Calculated properties

WC predicts that theta-MnN (I4/mmm) has a magnetization M of 0.0 μ_B/atom.

GGA-PBEsol gives TlGaF6 (R-3) (remark: without LO-TO splitting) a maximum zone-center phonon frequency (no LO-TO splitting) of 574 1/cm.

HSE gives Co2Sn3 (P-3m1) a ΔE_f of 0.3 eV atom⁻¹.

MACE-MPA-0 (machine-learned potential) gives Y4BiAsO4 (Cmmm) a V/N of 20 Å3/atom.

DFT-LDA predicts that PdSn2 (Fm-3m) has a ΔE_f of -0.4 eV atom⁻¹. Experiment gives PdSn2 (I41/acd) a formation enthalpy of -150 kJ/mol, or -0.518 eV per atom (at 300 K, by direct drop calorimetry).

HSE predicts that LaHfIr2 (P4/mmm) has a ΔE_f of -0.9 eV atom⁻¹.

r²SCAN gives CdSnPAs (I212121) (-2% biaxial strain in the (100) plane) a longest P–neighbour distance in the first coordination sphere of 2.567 angstrom and a strain component in the direction normal to (100) of 2.265 %.

LDA+U predicts that lithium tetraselenophosphate (Li3PSe4) (I-42m) (remark: without LO-TO splitting) has a maximum zone-center phonon frequency (no LO-TO splitting) of 430 1/cm.

r²SCAN gives Sc3InO (Pm-3m) a density of states N(E) averaged over approximately E_F ± 0.2 eV of 0.660 states/eV per atom, a G_VRH of 66.27 GPa, a Hill-averaged Young's modulus of 164.4 GPa, an elastic constant C11 of 185.5 GPa, an elastic constant C12 of 65.63 GPa and an elastic constant C44 of 70.87 GPa.

GGA-PBEsol gives Sc2CoIn (P4/mmm) a V/N of 18 Å3/atom.

r2SCAN+SOC predicts that BaAgZn2Ga (Imm2) has a ΔE_f of -0.3 eV atom⁻¹.

r²SCAN gives PdNiGe2 (Pmc21) (in the CoNiGe2 lattice) a theoretical band gap of 0.0 eV.

GFN1-xTB (tight binding) gives Ag7Sn (Fm-3m) (+0.5% biaxial strain in the (111) plane) a wavenumber of the lowest-lying optical phonon at the Brillouin zone centre (negative if imaginary) of 68.26 1/cm.

GGA-PBEsol gives Y2AgAuTe (P-6m2) (pressurized to 3 GPa) a density of states N(E) averaged over approximately E_F ± 0.2 eV of 0.996 states/eV per atom.

revTPSS predicts that La2Cu (R-3m) has a density of states N(E) averaged over approximately E_F ± 0.2 eV of 1.389 states/eV per atom and a ⟨v_F⟩ of 3.041 10⁵ m/s.

r²SCAN predicts that wurtzite-stannite MnCu2SiS4 has a V/N of 18 Å3/atom.

LAK predicts that Ni2AuGa (Fm-3m) has a ΔE_f of 0.0 eV atom⁻¹.

r2SCAN+D3(BJ) gives SrPtTeO6 (P312) (-3% (0001) biaxial strain) a V/N of 14 Å3/atom.

DD-PBE0 gives CdZn5Te6 (P3m1) a theoretical band gap of 1.8 eV.

r²SCAN predicts that KNaHfF6 (P312) (remark: doubtful: two programs disagree under PBEsol) has a ΔE_f of -3.7 eV atom⁻¹.

r²SCAN predicts that Zr2Hf3Ir (R-3m) has a density of states N(E) averaged over approximately E_F ± 0.2 eV of 0.975 states/eV per atom, a direction-averaged ω_p of 3.509 eV, an in-plane Drude plasma frequency of 3.229 eV, a Drude plasma frequency for light polarized along c of 4.011 eV, a mean ρ_0 × λ over crystal directions of 14.28 10⁻¹⁶ Ω m² and an in-plane ρλ product of 15.97 10⁻¹⁶ Ω m².

GGA-PBEsol gives LuRu2P2 (I4/mmm) (remark: without LO-TO splitting) a maximum zone-center phonon frequency (no LO-TO splitting) of 478 1/cm.

AM05 predicts that SrCd2GeSi (Fmm2) has a density of states N(E) averaged over approximately E_F ± 0.4 eV of 0.332 states/eV per atom.

optB86b-vdW predicts that In4GaP4Bi (Imm2) has a ΔE_f of -0.1 eV atom⁻¹.